Calculated properties

V6BC3 (space group Amm2) | DFT-PBEsol | heat of formation: -0.56 eV per atom
Li2CdZnP2 (space group R3m), -4.5% uniaxial strain along [1-100], other dimensions held | DFT-PBE | hole conductivity effective mass (directional harmonic mean): 0.246 m₀ | E(ε) − E(0): 13.89 meV/atom | uniaxial stress σ (positive in tension): -5.767 GPa
Nb2CO (space group P-6m2), +1.5% [11-20]/[1-100] shear strain | DFT-PBE | mean nearest-neighbour (NN) spacing: 2.245 Å | smallest first-neighbour distance of oxygen: 2.295 Å | longest O bond length in the first coordination shell: 2.308 Å
CaCu5-type YCu5 | DFT-PBE | average volume per atom: 15.1 Å^3/atom [lab value: volume = 14.76 Å³/atom (diffraction)]
ReRu9 (space group P-6m2), (0001) plane strained biaxially by +1% | GFN1-xTB (tight binding) | E(ε) − E(0): 4.081 meV/atom | mean biaxial stress (tension positive): 4.215 GPa
β-mercuric sulfide (space group F-43m) | DFT (LDA) | average volume per atom: 25.1 Å^3/atom [lab value: volume = 25.05 Å³/atom (diffraction)]
WGeSi (space group I4mm), -3.6% [110] uniaxial strain | LAK | electronic DOS in a window of about ±0.2 eV centered on the Fermi energy: 0.108 states/eV per atom
Al2SeS, 2D form, under an in-plane biaxial strain of -1% | DFT-PBE (remark: doubtful) | electron effective mass: 0.56 m₀
SnZnO2 (space group P4/nmm) | PBEsol+D3(BJ) | calculated direct gap E_g,dir: 1.418 eV
tin(II) selenide (SnSe), 2D form | DFT (LDA) (remark: without LO-TO splitting) | highest-frequency Γ mode without LO–TO splitting: 198 1/cm
ZrTaNb4N6 (space group P3m1), +1.5% biaxial strain in the (0001) plane | DFT-PBEsol | electronic DOS in a window of about ±0.4 eV centered on the Fermi energy: 0.267 states/eV per atom | E(ε) − E(0): 10.15 meV/atom | mean biaxial stress (tension positive): 10.26 GPa
Mg2SnGeN4 (space group Pc), +2% biaxial strain in the (001) plane | PET-OMat-S (machine-learned potential) | E(ε) − E(0): 7.888 meV/atom | mean biaxial stress (tension positive): 4.756 GPa
Zr2Si3C3Sn2 (space group R3m) | DFT-PBE | heat of formation: 0.48 eV per atom
LiBiGe2O6 (space group P4/mmm) | DFT-r2SCAN | lowest zone-center optical phonon frequency (negative if imaginary): -220.0 1/cm
CsCl-type AgLa (space group Pm-3m), +2% biaxial strain in the (001) plane, other dimensions held | DFT-r2SCAN | calculated bandgap: 0.00 eV [lab value: unstrained AgLa (Pm-3m): band gap = 0 eV (a metal, no gap)]
HZO (HfZrO4) (space group Pc), +1% [100] uniaxial strain | PBE0@PBE | calculated bandgap: 6.42 eV
La2FeNiGa4 (space group Amm2) | DFT-PBE | a: 4.278 Å | lattice constant b: 4.280 Å | lattice parameter c: 17.76 Å | volumetric mass density: 6.854 g/cm³ | mean nearest-neighbour (NN) spacing: 2.659 Å | smallest first-neighbour distance of gallium: 2.434 Å
TiNb2MoCo8 (space group P-4m2), -2% biaxial strain in the (100) plane | DFT-PBE | electronic DOS in a window of about ±0.4 eV centered on the Fermi energy: 1.544 states/eV per atom | spin polarization near the Fermi level: -10.77 % | highest spin magnetic moment among all atomic sites: 0.522 μ_B | E(ε) − E(0): 14.03 meV/atom | mean biaxial stress (tension positive): -8.965 GPa
TiPdSi2 (space group P2_1/m), (100) plane strained biaxially by +2.4% | DFT (LDA) | average volume per atom: 14.7 Å^3/atom
Ga3P2As (space group P3m1) | DFT-PBE (remark: doubtful: it includes the strain energy of another functional's geometry) | heat of formation: -0.38 eV per atom
GeSi3 (space group R3m), pressurized to 4 GPa | DFT (LDA) | lowest zone-center optical phonon frequency (negative if imaginary): 88.02 1/cm
orthorhombic-I hafnium dioxide (space group Pbca) | DFT-PBEsol | lowest zone-center optical phonon frequency (negative if imaginary): 79.89 1/cm | mean high-frequency relative permittivity: 4.906 | isotropically averaged refractive index n(λ → ∞): 2.215 [lab value: HfO2 (phase not stated): electronic permittivity = 4 (from refractive index squared), refractive index = 1.95 (infrared)]
Ge2STe (space group Cm) | DFT-r2SCAN | calculated bandgap: 0.43 eV
Ga2AlAs3 (space group P-4m2), (110) plane strained biaxially by +4.5% | DFT-PBEsol | calculated direct gap E_g,dir: 0.201 eV